{"formula": "CdBiO2Cl", "sg": "#11", "measured": "volume 18.65 Å³/atom (293 K, diffraction)", "xc": "BLYP", "remark": "it relaxed far from the starting structure", "volume per atom [Å3/atom]": 23}
{"formula": "W2BiSmO9", "sg": "#62", "measured": "volume 14.09 Å³/atom (293 K, diffraction)", "xc": "r2SCAN+D3", "volume per atom [Å3/atom]": 14}